DFT results

DFT-r2SCAN predicts that GeSSe (Cc) has an effective mass of electrons of 1.01 mₑ.
SevenNet-0 (machine-learned potential) gives SbAlPAs (P3m1) a volume per atom of 26.9 A^3/atom.
PET-OMAD-S (machine-learned potential) predicts that InGa2As3 (I-4m2) (under biaxial strain of +2.4% in the (001) plane) has a volume per atom of 25.0 A^3/atom.
PBE+D3(BJ) predicts that WMoSSe3 (P3m1) (under biaxial strain of -2% in the (0001) plane) has a volume per atom of 18.5 A^3/atom.
DFT (LDA) predicts that TiCoCuPt (P4mm) has a calculated bandgap of 0.00 eV.
DFT (LDA) gives LiGaSSe (P3m1) (+1% biaxial strain in the (0001) plane) a volume per atom of 20.2 A^3/atom.
r2SCAN+D3(BJ) gives wurtzite cadmium selenide (P6_3mc) a Voigt–Reuss–Hill shear modulus of 14.44 GPa, a modulus of elasticity (Hill average) of 39.76 GPa, a C11 of 73.87 GPa, a C12 of 46.91 GPa and a C13 of 39.69 GPa. Experimentally, it has a shear modulus of 15 GPa (polycrystal, 298 K), a Young's modulus of 50 GPa, a C11 of 74.9 GPa (wurtzite, single crystal, 298 K, adiabatic), a C12 of 45.2 GPa (single crystal, 298 K) and a C13 of 39.3 GPa (hexagonal, point group 6mm, single crystal).
DFT-PBEsol predicts that Si8C5Ge3 (Pm) (external pressure of 20 GPa) has an electronic DOS in a window of about ±0.4 eV centered on the Fermi energy of 0.178 states/eV per atom.
PBE+U gives K4Mn3O6 (P-1) a formation enthalpy of -1.80 eV atom⁻¹.
DFT-r2SCAN predicts that Cs2MoNaF6 (Fm-3m) has a largest single-site spin moment (m_max) of 1.720 Bohr magnetons.
GLLB-SC predicts that GaBP2 (P3m1) (under biaxial strain of +0.8% in the (0001) plane) has a hole eff. mass (directional harmonic avg.) of 0.334 mₑ.
DFT-PBE predicts that Pt10PbSnSi2 (Pmmm) (shear strain of +3.6% between the [100] and [010] directions) has an electronic DOS in a window of about ±0.4 eV centered on the Fermi energy of 0.222 states/eV per atom.
DFT-r2SCAN gives Cd2Be2ZnTe5 (R3m) a hole eff. mass (directional harmonic avg.) of 0.322 mₑ.
DFT-PBE predicts that Ba2ZrTiO6 (Fm-3m) (external pressure of 5 GPa) has a volume per atom of 13.6 A^3/atom.
DFT (LDA) gives In7AlP6As2 (Pm) a volume per atom of 24.7 A^3/atom.
PET-OMAD-S (machine-learned potential) predicts that SnSi5Ge5C (Cm) has a volume per atom of 20.1 A^3/atom.
PET-OMAD-S+D3(BJ) (machine-learned potential) gives chalcopyrite silver aluminum selenide (under biaxial strain of -4.5% in the (100) plane) an elastic strain energy of 14.72 meV atom⁻¹ and an average of the two in-plane principal stresses (tension taken as positive) of -2.319 GPa.
DFT-r2SCAN gives Pb4S2SeTe (Pmmm) (remark: doubtful) a hole eff. mass (directional harmonic avg.) of 0.118 mₑ.
DFT-PBEsol predicts that Li2ZrMoO4 (P-6m2) (under biaxial strain of -3% in the (0001) plane) has a calculated bandgap of 0.00 eV.
DFT-PBE predicts that Sc2Pt3Si2 (Pbam) (under biaxial strain of +1.5% in the (010) plane) has an electronic DOS in a window of about ±0.4 eV centered on the Fermi energy of 0.266 states/eV per atom, an elastic strain energy of 6.693 meV atom⁻¹ and an average of the two in-plane principal stresses (tension taken as positive) of 4.240 GPa.
DFT-PBEsol predicts that Al3Ag (Pm-3m) has a volume per atom of 16.4 A^3/atom.
PBE+D3(BJ) gives TlGaSeTe (P-6m2) a formation enthalpy of -0.22 eV atom⁻¹.
DFT-r2SCAN predicts that spinel cadmium chromium sulfide (Fd-3m) (opposite spins on successive (001) layers) has a calculated bandgap of 1.66 eV. As measured, CdCr2S4 (Fd-3m) has an optical gap of 1.57 eV (optical absorption edge at room temperature).
rev-vdW-DF2 gives Ga2B2AsSb3 (Pm) an electronic DOS in a window of about ±0.2 eV centered on the Fermi energy of 0.135 states/eV per atom.
LDA (VWN) predicts that PtCoNi6 (R-3m) has a magnetic moment per atom of 0.63 μB per atom.
PET-OMat-S (machine-learned potential) predicts that lithium niobate-type TiFeO3 has a volume per atom of 10.9 A^3/atom. When TiFeO3 (R-3) is measured, the volume is 10.53 Å³/atom (diffraction).
optB88-vdW gives HfTiC2 (R-3m) an electronic DOS in a window of about ±0.2 eV centered on the Fermi energy of 0.147 states/eV per atom.
DFT-r2SCAN predicts that Ta (Im-3m) has a volume per atom of 18.1 A^3/atom. Measurements on it find a volume of 18.06 Å³/atom (diffraction).
DFT-r2SCAN gives a sheet of MoSSe (remark: doubtful) a hole eff. mass (directional harmonic avg.) of 0.578 mₑ.
PET-OMat-S (machine-learned potential) gives In3BN4 (Pm) a formation enthalpy of 0.06 eV atom⁻¹.
PET-MAD-S 1.6 (machine-learned potential) predicts that AlHfN2F (P-6m2) has a K0 of 192 GPa.
DFT-PBEsol gives PtNi7 (C2/m) an a-axis lattice constant of 8.672 Å, a b-axis length of 5.008 Å, a cell length c of 4.327 Å, a density of 11.37 g/cm^3, an average nearest-neighbor distance of 2.466 Å and a conventional unit-cell parameter β of 109.6 °.